{"compound": "cubic ordered Sn0.5Ge2.5N4", "space_group": "No. 216", "system": "+0.8% strain applied along the [001] axis", "method": "HSE06@PBE", "theoretical minimum direct band gap [eV]": 2.520}
{"compound": "InBPAs", "space_group": "Pmm2", "method": "PET-OMat-S (machine-learned potential)", "K_0 [GPa]": 81}
{"compound": "hexagonal TiMn6P4", "space_group": "No. 187", "method": "PBE", "magnetization M [μ_B/atom]": 0.66}
{"compound": "trigonal GaB2Sb3", "space_group": "No. 156", "method": "MACE-MPA-0 (machine-learned potential)", "formation enthalpy [eV/atom]": 0.31}
{"compound": "damiaoite (PtIn2)", "system": "4 GPa", "method": "SevenNet-0 (machine-learned potential)", "min. optical phonon freq. at Γ (imag. as negative) [cm^-1]": 116.3}
{"compound": "FeCoPdNi", "space_group": "Pmmm", "method": "MACE-MPA-0 (machine-learned potential)", "polycrystalline shear modulus in the Voigt-Reuss-Hill approximation [GPa]": 90.75, "VRH Young's modulus [GPa]": 233.3}
{"compound": "Hg2SeS", "space_group": "P-4m2", "system": "-3.6% biaxial strain in the (100) plane", "method": "LDA", "remark": "without LO-TO splitting", "highest Γ-point phonon frequency [cm^-1]": 259}
{"compound": "SnSi3Ge4", "space_group": "P-43m", "method": "r2SCAN", "remark": "without LO-TO splitting", "highest Γ-point phonon frequency [cm^-1]": 397}
{"compound": "cubic lithium metaniobate", "space_group": "No. 221", "method": "LAK", "volume [Å³/atom]": 12.4, "experimental value": "LiNbO3 (R3c): volume 10.63 Å³/atom (293 K, diffraction)"}
{"compound": "rhombohedral CrNbCSi", "space_group": "No. 160", "system": "(0001) biaxial strain, ε = -2%", "method": "PBEsol", "electronic DOS in a window of about ±0.2 eV centered on the Fermi energy [states/eV per atom]": 0.937, "avg. Fermi velocity v_F [10⁵ m/s]": 2.651, "strain energy E_s [meV atom⁻¹]": 9.342, "mean in-plane stress σ_∥ (positive = tensile) [GPa]": -6.154}
{"compound": "BiSc2InN4", "space_group": "P4/mmm", "system": "-1% biaxial strain in the (001) plane", "method": "PBEsol", "volume [Å³/atom]": 12.7}
{"compound": "wurtzite magnesium telluride", "space_group": "No. 186", "system": "+1% strain applied along the [1-100] axis", "method": "r2SCAN+rVV10", "conduction-band effective mass [m_0]": 0.19}
{"compound": "orthorhombic W2MoO9", "space_group": "No. 65", "system": "+1% strain applied along the [100] axis", "method": "PET-OMat-S (machine-learned potential)", "volume [Å³/atom]": 15.6}
{"compound": "monoclinic ordered GaP0.5As0.25Sb0.25", "space_group": "No. 8", "method": "LDA", "formation enthalpy [eV/atom]": -0.28}
{"compound": "rock-salt tin(II) selenide", "method": "PBE", "mass per unit volume [g/cm^3]": 5.932, "average nearest-neighbor distance ⟨d_NN⟩ [Å]": 3.024, "a [Å]": 6.049, "mean distance between the selenium site and the 6 closest atoms [Å]": 3.024, "experimental value": "a = 6.02 Å (halite, 298 K); SnSe (orthorhombic distorted rock salt, Pnma): density 6.18 g/cm³ (300 K)"}
{"compound": "ordered ZrSe1.5S0.5", "system": "sheet, biaxially strained in plane by -1.5%", "method": "PBEsol", "theoretical minimum direct band gap [eV]": 0.256}
{"compound": "tetragonal LaBiSc2O6", "space_group": "No. 121", "method": "MACE-MPA-0 (machine-learned potential)", "remark": "without LO-TO splitting", "highest Γ-point phonon frequency [cm^-1]": 718}
{"compound": "tetragonal ordered CuCrP0.5As0.5", "space_group": "No. 99", "system": "under +5.4% shear between [110] and [001]", "method": "rev-vdW-DF2", "electronic DOS in a window of about ±0.2 eV centered on the Fermi energy [states/eV per atom]": 0.497, "spin polarisation in the vicinity of the Fermi level [%]": -1.22, "largest local magnetic moment (spin contribution) [μB]": 2.444}
{"compound": "HgMg2SeTe2", "space_group": "Imm2", "method": "PBEsol", "harmonic mean of the directional hole effective masses [m_0]": 0.262}
{"compound": "orthorhombic TiPdSi2", "space_group": "No. 26", "system": "-1.2% strain applied along the [001] axis", "method": "PBEsol", "volume [Å³/atom]": 14.4}
{"compound": "monoclinic Pr2VFeO6", "space_group": "No. 14", "method": "PBE+U", "a [Å]": 5.523, "lattice parameter b [Å]": 5.708, "unit-cell parameter c [Å]": 9.612, "β (conventional cell) [degrees]": 125.0}
{"compound": "cubic lanthanum aluminum oxide", "space_group": "No. 221", "system": "under +3.38% shear between [001] and [110]", "method": "PBE", "remark": "doubtful", "harmonic mean of the directional hole effective masses [m_0]": 0.956}
{"compound": "orthorhombic ordered BaZr0.5Ti0.5O3", "space_group": "No. 25", "system": "(001) biaxial strain, ε = -2%", "method": "r2SCAN", "theoretical minimum direct band gap [eV]": 3.404}
{"compound": "rhombohedral ordered Cd0.8Hg0.2Te", "space_group": "No. 160", "system": "(0001) biaxial strain, ε = -1.6%", "method": "PBEsol", "volume [Å³/atom]": 33.7}